First-principles data

Calculations on AgSnF6 (space group P-1) with GGA-PBEsol yield a mean atomic volume of 15.0 Å³ per atom. Experimentally, AgSnF6 (P-1) has a volume of 14.73 Å³/atom (diffraction).
Calculations on monoclinic NaOH ((010) in-plane biaxial strain of +2.25%) with GGA-PBEsol (remark: doubtful) yield a reciprocal of the direction-averaged inverse hole effective mass of 1.297 mₑ.
Calculations on ZnAl2P2I2 (space group C2) (-1% biaxial strain in the (001) plane) with GGA-PBE yield a unit-cell parameter a of 7.941 Å, a b-axis length of 11.48 Å, a c-axis lattice parameter of 5.804 Å, a density ρ of 3.667 g/cm³, a mean nearest-neighbour distance of 2.428 Å and a shortest P–neighbor distance in the first coordination shell of 2.299 Å.
With PET-OMAD-S (machine-learned potential), we obtain for tetragonal SnF2 (space group P41212) (initial structure: P41212) a mean atomic volume of 17.5 Å³ per atom. In experiments on SnF2 (P212121), the volume is 18.11 Å³/atom (diffraction).
With DFT-LDA, we obtain for monoclinic SnSTe (space group P21/m) (ε_biax = +3% in the (010) plane, all other strains zero) a near-Fermi-level density of states (DOS, window half-width ≈ 0.2 eV) of 0.244 states/eV per atom.
Calculations on tetragonal Rb3NbO8 (space group I-42m) (fixed K3NbO8 cell) with r²SCAN yield a CBM effective mass of 2.19 mₑ.
With GGA-PBEsol, we obtain for tetragonal CoNi (space group P4/mmm) (ε_biax = +1.5% in the (001) plane, all other strains zero) a magnetic moment per atom of 1.12 μ_B/atom. Experiment gives unstrained CoNi (Fm-3m) a saturation moment per atom of 1.2 μB (extrapolated to 0 K and infinite field, magnetic induction).
Calculations on monoclinic Ta3Zr2NbN3 (space group Cm) ((001) in-plane biaxial strain of +1.5%) with GGA-PBEsol yield a calculated band gap E_g of 0.00 eV.